DFT results

Compound	Space group	System	Theory	Remark	Result	lab value
Y2Zn2Pb	P4/mbm	-	HSE06	-	calculated band gap 0.00 eV	-
Ag3Te2	P2	Au_Ag (10-fold site), 1 in 18	r²SCAN+rVV10	doubtful: it includes the strain energy of another functional's geometry	substitution energy 0.19 eV	-
Cd2ZnSeTe2	Cmc21	(100) surface plane, 19.8 Å film	LDA	doubtful: it includes the strain energy of another functional's geometry	surface energy 0.36 J/m²	-
Y3Te2S2	C2/m	(001) surface plane, 21.5 Å film	PBEsol	-	surface energy 0.41 J/m²	-
Au2Cu	I4/mmm	(001) surface plane, 22.9 Å film	r2SCAN	doubtful	density of states within about 0.2 eV of the Fermi level 0.245 states/eV per atom	-
FeCo2	C2/m	(001) surface plane, 15.8 Å film	r2SCAN	-	work function 4.09 eV	-
MgY2CoO6	R-3	-	PBEsol	-	density of states within about 0.2 eV of the Fermi level 0.519 states/eV per atom; spin polarisation near the Fermi level -99.58 %; shear modulus (Hill average) 60.96 GPa; Young's modulus (Hill average) 161.7 GPa; elastic constant C11 283.4 GPa; elastic constant C12 124.4 GPa	-
ordered MoVS0.5Te3.5	P3m1	Al_V (6-fold site), 1 in 6	r²SCAN+rVV10	doubtful: it includes the strain energy of another functional's geometry	substitution energy 1.76 eV	-
Pd2As	Cc	Pd_As× (8-fold site), 36-atom cell	r2SCAN	-	density of states within about 0.4 eV of the Fermi level 0.446 states/eV per atom	-
YCuSi	P-6m2	(11-20) surface plane, 4.1 Å film	r²SCAN+SOC	-	density of states within about 0.2 eV of the Fermi level 0.432 states/eV per atom	-
MgIrGe	P4/nmm	-	PBEsol	-	elastic constant C33 194.2 GPa; elastic constant C44 24.90 GPa; Poisson's ratio (Hill average) 0.320; longitudinal speed of sound in a polycrystal 4.385 km/s; transverse speed of sound in a polycrystal 2.258 km/s; elastic Debye temperature 292.7 K	-
PdAg2F6	P-31m	V_F×, 27-atom cell	r2SCAN	-	net spin moment of the cell 1 μB; largest spin moment on one atom 0.539 μB	-
Ti4AlC2O	Amm2	-	r2SCAN	-	density of states within about 0.4 eV of the Fermi level 0.343 states/eV per atom	-
CaFeOSe	Pnma	-	r²SCAN+rVV10	-	largest spin moment on one atom 3.174 μB	CaFeOSe (Cmc21): ordered moment 3.52 μB (for Fe, 5 K, powder neutron diffraction)
Fe2Rh3Cu	P-3m1	(10-10) surface plane, 7.2 Å film	r2SCAN	doubtful	surface energy 2.36 J/m²	-
CmO2	Fm-3m	(311) surface, 9.7 Å film	PBEsol	-	mean distance to the nearest neighbour 2.178 Å; distance between the film's outermost nuclei 8.605 Å; shortest distance between two atoms 1.968 Å	-
foordite (SnNb2O6)	-	(001) surface plane, 8.3 Å film	HSE06	-	calculated band gap 3.47 eV	bulk SnNb2O6 (C2/c): optical gap 2.3 eV (powder, diffuse reflectance)
La3Au8Al3	P-1	V_La× (8-fold site), 28-atom cell, from the pure elements	HSE06	doubtful: it includes the strain energy of another functional's geometry	defect formation energy 3.48 eV	-
Ru4CuAl5	P4/mmm	-	PBEsol	-	energy of formation -0.59 eV per atom	-
Na4TlI5	Immm	-	PBEsol	-	energy of formation -1.28 eV per atom	-
Ti3Ir2Pt	P4/mmm	(101) surface plane, 11.1 Å film	r2SCAN	-	surface energy 2.44 J/m²	-
Nb3N2	R-3c	(10-11) surface plane, 8.7 Å film	MACE-MPA-0 (machine-learned potential)	-	surface energy 2.23 J/m²	-
ordered In0.6Al0.4As0.2Sb0.8	C2	(100) surface plane, 19.8 Å film	r2SCAN	-	electron affinity 3.92 eV	-
Ca3Cu2Al7	C2/m	-	r2SCAN	-	density of states within about 0.4 eV of the Fermi level 0.360 states/eV per atom	-
Cs2PtF4Cl2	I4/mmm	(100) surface plane, 13.9 Å film	LDA	doubtful: it includes the strain energy of another functional's geometry	surface energy 0.19 J/m²	-
InSbO3	-	ultrathin sheet	HSE06	-	electron affinity 1.86 eV	-
TaVMoRu	P4mm	neutral vanadium-on-Ru antisite, 32-atom cell	r²SCAN+SOC	-	density of states within about 0.4 eV of the Fermi level 0.551 states/eV per atom	-
FePd2Cu	-	(100)-oriented slab, about 8 Å thick ({110} on the underlying tetragonal axes)	HSE06	doubtful: the cells may be in different spin or electronic states, so their differences needn't come from the stated change	net moment 0.98 μB per atom	-
ordered LaRuIrAs1.5P0.5	C2	-	OFR2	doubtful: it includes the strain energy of another functional's geometry	energy of formation -0.85 eV per atom	-
Co2ZnAl3	P4/mmm	(101) surface plane, 5.5 Å film	r2SCAN	-	density of states within about 0.2 eV of the Fermi level 0.329 states/eV per atom; spin polarisation near the Fermi level 17.42 %; largest spin moment on one atom 1.398 μB	-
ordered In1.5Ga1.5NAs2	Cm	V_As× (site 3 of 3), 36-atom cell, from the pure elements	PET-MAD-S 1.6+D3(BJ) (machine-learned potential)	-	defect formation energy 3.01 eV	-
Ta4C5	I4/m	-	LDA	-	density of states within about 0.4 eV of the Fermi level 0.363 states/eV per atom	-